Compound & Symmetry & Case & Method & Remark & Highest zone-center phonon [cm⁻¹] & measured \\
\hline
CoCu & Cmmm, no. 65 & - & EAM (force field) & without LO-TO splitting & 286 & - \\
TiNbSi2 & Pmmm & - & DFT (LDA) & without LO-TO splitting & 407 & - \\
GdFeInO$_4$ & I4mm, no. 107 & - & PET-OMat-S (machine-learned potential) & without LO-TO splitting & 595 & - \\
Cd$_6$S$_3$Se$_2$Te & Cm, no. 8 & - & Stillinger-Weber (force field) & without LO-TO splitting & 365 & - \\
ZrGeO4 & C2/m & - & MACE-MPA-0 (machine-learned potential) & without LO-TO splitting & 849 & ZrGeO4 (I41/a): highest zone-centre phonon = 802 cm⁻¹ (powder, Raman spectroscopy) \\
SnFCl & P4/nmm, no. 129 & - & DFT-PBEsol & without LO-TO splitting & 281 & - \\
CdZnSe$_2$ & R3m, no. 160 & under biaxial strain of +4.5% in the (0001) plane & Stillinger-Weber (force field) & without LO-TO splitting & 298 & - \\
Mg$_2$Hg$_2$Se$_3$Te & P3m1, no. 156 & - & DFT-PBE & without LO-TO splitting & 288 & - \\